At the GFN1-xTB (tight binding) level, trigonal Ga$_6$NP$_2$As$_3$ (P3m1) (remark: without LO-TO splitting) shows a top optical phonon of 443 cm-1. According to PET-MAD-S 1.6 (machine-learned potential), TeO2 (Fdd2) (+1% uniaxial strain along [010]) has a volume of 15.9 Å³/atom. When unstrained TeO2 (P41212) is measured, the volume is 14.66 Å³/atom (diffraction). According to DFT-r2SCAN, tetragonal AuNiHfTi (P4mm) has a calculated band gap of 0.00 eV. At the B3PW91 level, rhombohedral SrClBr (R$\bar{3}$m) (+1% biaxial strain in the (11-20) plane) shows a calculated smallest direct gap of 6.520 eV. According to HSEsol, Zr2N (I41/amd) (+4.5% biaxial strain in the (001) plane) has a calculated band gap of 0.00 eV. At the DFT-r2SCAN level, monoclinic ThLi$_2$Rb$_2$O$_4$ (C2/m) (remark: without LO-TO splitting) shows a top optical phonon of 575 cm-1. According to DFT-HSE06, YAgNi (Imma) (remark: doubtful: it relaxed to a cell whose proportions differ from the given one's by over 8%) has a volume of 18.6 Å³/atom. At the TPSSh level, tetragonal TlLi$_2$NO$_4$ (I$\bar{4}$2m) shows a calculated band gap of 3.90 eV. According to optB88-vdW, rhombohedral Ti$_3$Si$_4$C$_7$ (R3m) (remark: doubtful: it includes the strain energy of another functional's geometry) has an energy of formation of -0.24 eV/atom. According to MGGAC, rhombohedral CoRh$_3$Ca$_2$ (R$\bar{3}$m) has a density of states within about 0.2 eV of the Fermi level of 0.720 states/eV per atom, a spin polarisation near the Fermi level of -21.70 % and a largest spin moment on one atom of 1.863 μB. At the DFT-r2SCAN level, rhombohedral RaNa$_4$P$_2$ (R$\bar{3}$m) (-1% uniaxial strain along [1-100]) shows an energy relative to the unstrained cell of 0.532 meV/atom and a uniaxial stress, positive in tension of -0.630 GPa. According to PET-OMat-S (machine-learned potential), tetragonal ordered Cs$_{1.5}$Rb$_{0.5}$S (P$\bar{4}$m2) has a bulk modulus of 14 GPa. According to MACE-MPA-0 (machine-learned potential), tetragonal GaFe$_7$ (I4/mmm) (+3% biaxial strain in the (110) plane) has a volume of 12.4 Å³/atom. According to DFT-HSE06, trigonal GaInSc$_2$O$_6$ (P$\bar{3}$m1) (-3% uniaxial strain along [0001], other dimensions held) has a mean distance to the nearest neighbour of 2.042 Å, a shortest distance from O to its first shell of neighbours of 1.946 Å and a longest distance from O to its first shell of neighbours of 2.191 Å. At the TASK level, VCo3Al2 (P4/mmm) (+2.4% uniaxial strain along [001], other dimensions held) shows a density of states within about 0.2 eV of the Fermi level of 0.552 states/eV per atom, a spin polarisation near the Fermi level of 77.61 % and a largest spin moment on one atom of 1.082 μB. According to DFT-r2SCAN, tetragonal ordered BaS$_{0.5}$Te$_{0.5}$ (P4/mmm) has an energy relative to the R-3m structure of 59.44 meV/atom. According to r2SCAN+D3(BJ), Zr3TiTe8 (R-3m) has an energy of formation of -0.98 eV/atom. At the DFT-PBEsol level, Zr3CN2 (P-3m1) (on the lattice of Ti3CN2) shows a resistivity from phonons at 300 K (in the basal plane) of 6.333 μΩ cm, a resistivity from phonons at 300 K (along c) of 5.780 μΩ cm, an electron-phonon coupling constant λ of 0.460 and an electrons' mean free path at 300 K of 13.22 nm. At the TM level, rhombohedral AlScY$_2$S$_6$ (R3) shows an energy of formation of -1.85 eV/atom. At the r2SCAN+D4 level, tetragonal ordered In$_{0.2}$Ga$_{0.8}$As (I$\bar{4}$m2) shows an energy of formation of -0.42 eV/atom. At the DFT-PBEsol level, triclinic AgCaI$_5$Br (P1) shows a density of 4.912 g/cm³, a mean distance to the nearest neighbour of 2.774 Å, a lattice constant a of 4.560 Å, a lattice constant b of 7.435 Å, a lattice constant c of 8.699 Å and a mean distance from the Ca site to its 8 nearest neighbours of 3.364 Å. At the SevenNet-0 (machine-learned potential) level, hexagonal ZnAgTi (P$\bar{6}$m2) (remark: without LO-TO splitting) shows a top optical phonon of 192 cm-1. According to DFT-HSE06, Mo2IrSi3 (P4/mmm) has a density of states within about 0.2 eV of the Fermi level of 0.513 states/eV per atom. According to PET-OMAD-S (machine-learned potential), Heusler SnRu$_2$Hf (remark: without LO-TO splitting) has a top optical phonon of 223 cm-1.